Simulation summary

* Al4As3Sb (space group Pmm2): DFT (LDA) (remark: doubtful) m_h* (harmonic average over directions) 0.363 m_0
* monoclinic ordered In0.75Ga0.25As (space group Cm, No. 8): DFT (PBEsol) volume per atom 26.8 Å^3/atom
* ReO3-type molybdenum trioxide (space group Pm-3m, No. 221), V_O[0] defect, 32-atom cell: DFT (r2SCAN) mean density of states in a window of roughly ±0.4 eV centred on E_F 0.153 states/eV per atom
* tetragonal ordered CaTe0.5Se0.5 (space group P4/mmm, No. 123): DFT (PBE) volume per atom 29.7 Å^3/atom
* tetragonal InSc2YN4(100) slab (space group I-4m2, No. 119), 4.6 Å film: PET-OMAD-S (machine-learned potential) surface formation energy 0.98 J/m²
* YScInN3 (space group Imm2): PET-OMAD-S (machine-learned potential) arithmetic mean of the Voigt and Reuss shear moduli 99.44 GPa, VRH Young's modulus 249.8 GPa, Poisson's ratio (Hill) 0.256, longitudinal sound speed in the polycrystalline material 6.915 km s⁻¹, aggregate shear-wave velocity V_S 3.961 km s⁻¹, elastic Debye temperature θ_D 561.6 K
* monoclinic NiFeB2(010) slab (space group P21/m, No. 11), 6.0 Å film: DFT (PBEsol) (remark: doubtful) surface formation energy 3.30 J/m²
* orthorhombic ordered Ge0.5Si0.5O2 (space group Cmmm, No. 65), F_O defect (next to 2 Ge and 1 Si), 1 in 16: DFT (r2SCAN) substitution energy E_sub 2.76 eV
* orthorhombic PdPtFe2 (space group Cmmm, No. 65): DFT (PBEsol) formation enthalpy -0.13 eV per atom
* CdZnTe2 (space group P3m1), (11-20) surface, 4.5 Å film: PBE+D3(BJ) electron affinity 3.24 eV
* CuCoSi2, (010) surface slab, about 11 Å thick (on the ordered crystal's own axes), with Ag for the outermost Cu: DFT (PBEsol) mean density of states in a window of roughly ±0.2 eV centred on E_F 0.452 states/eV per atom
* trigonal RuNb3N4 (space group P3m1, No. 156), under -0.75% of biaxial strain in the (0001) plane: DFT (PBEsol) mean density of states in a window of roughly ±0.4 eV centred on E_F 0.478 states/eV per atom
* Sc2InAlN4 (space group R-3m), (11-20) surface, 6.3 Å film: DFT (LDA) (remark: doubtful: it includes the strain energy of another functional's geometry) surface formation energy 2.52 J/m²
* monoclinic ordered LaTa0.5Nb0.5O4 (space group C2, No. 5), Y_La defect (site 1 of 2), 1 in 4: WC computed largest spacing between adjacent energy levels near the Fermi level 3.747 eV, computed E_LUMO − E_HOMO 3.747 eV
* monoclinic ordered Ta0.375Nb0.625N (space group Pm, No. 6), Pb_Nb defect (site 5 of 5), 10% Pb: DFT (PBEsol) mean density of states in a window of roughly ±0.4 eV centred on E_F 0.225 states/eV per atom
* tetragonal TiLiO2(001) slab (space group I41/amd, No. 141), 8.4 Å film: DFT (LDA) (remark: doubtful: it includes the strain energy of another functional's geometry) surface formation energy 1.15 J/m²
* L12 MnPt3 (space group Pm-3m), (111) surface, 4.5 Å film: MACE-MPA-0 (machine-learned potential) surface formation energy 1.64 J/m²
* orthorhombic ordered CdSe0.5S0.25Te0.25 (space group Amm2, No. 38): DFT (PBE) formation enthalpy -0.56 eV per atom
* tetragonal Zn3P2S8 (space group P-4n2, No. 118), Li_Zn defect (site 2 of 2), 1 in 6: RPBE+D3 computed largest spacing between adjacent energy levels near the Fermi level 2.515 eV, computed E_LUMO − E_HOMO 0.000 eV; vs experimental value: undoped Zn3P2S8 (P-4n2): band gap = 3.12 eV (optical)
* Si2GeP3, nanosheet: DFT (PBE) mixing enthalpy ΔH_mix with respect to GeP and SiP in the same 2D structure 8.318 meV/atom
* tetragonal Bi2Fe2CuAu(001) slab (space group P-4m2, No. 115), 7.6 Å film: DFT (PBE) mean density of states in a window of roughly ±0.2 eV centred on E_F 1.040 states/eV per atom, degree of spin polarisation around E_F -62.71 %, largest local magnetic moment (spin contribution) 2.655 μB
* Al4Zr2C5 (space group R-3m), neutral Al vacancy (site 1 of 2), 44-atom cell, from the pure elements: DFT (r2SCAN) formation energy 5.87 eV
* Sb4Se3Te3 (space group C2/m): PET-OMat-S+D3(BJ) (machine-learned potential) arithmetic mean of the Voigt and Reuss shear moduli 20.45 GPa, VRH Young's modulus 52.19 GPa, Poisson's ratio (Hill) 0.276
* tetragonal Al2Co2Ti(110) slab (space group I4mm, No. 107), 7.9 Å film: DFT (PBEsol) average distance from each atom to its closest neighbor 2.400 Å, separation of the film's two opposite outermost atomic planes 6.245 Å, minimum distance between any two atoms 2.360 Å
* alpha-cristobalite silica(100) slab (space group P41212, No. 92), 12.7 Å film: DFT (r2SCAN) (remark: doubtful: it includes the strain energy of another functional's geometry) surface formation energy 2.14 J/m²; vs experimental value: SiO2 (phase not stated): mean surface energy = 0.287 J/m² (surface free energy in vacuo)
* hexagonal MoTiS4 (space group P-6m2, No. 187), S_i[0] defect, 24-atom cell: r²SCAN+D3(BJ) mean density of states in a window of roughly ±0.4 eV centred on E_F 0.169 states/eV per atom
* trigonal titanium disulfide (TiS2) (space group P-3m1, No. 164): DFT (LDA) (remark: doubtful: the average over energy may be far from the value at the Fermi level itself, and can even change the other way) mean density of states in a window of roughly ±0.2 eV centred on E_F 0.208 states/eV per atom
* r-boron nitride, nanosheet, 4 layers: rev-vdW-DF2 computed direct gap E_g,dir 4.230 eV; vs experimental value: BN (hexagonal (layered), P63/mmc): smallest direct gap = 6.42 eV (film, 300 K, photocurrent excitation spectroscopy)
* orthorhombic NiGe (space group Pnma), (010) surface, 3.5 Å film: DFT (PBEsol) vacuum work function 4.90 eV
* monoclinic Sc5YN6(100) slab (space group C2/m, No. 12), 4.9 Å film: DFT (PBE) vacuum work function 3.12 eV
* monoclinic Al3Tl3Se5Te (space group Cm, No. 8): SevenNet-0+D3(BJ) (machine-learned potential) arithmetic mean of the Voigt and Reuss shear moduli 11.75 GPa, VRH Young's modulus 31.04 GPa, highest zone-center phonon frequency of the computed cell 383.0 cm-1, Poisson's ratio (Hill) 0.321
* trigonal ordered W0.25Mo0.75N (space group P-3m1, No. 164), V_W[0] defect, 32-atom cell, from the pure elements: DFT (r2SCAN) formation energy -0.90 eV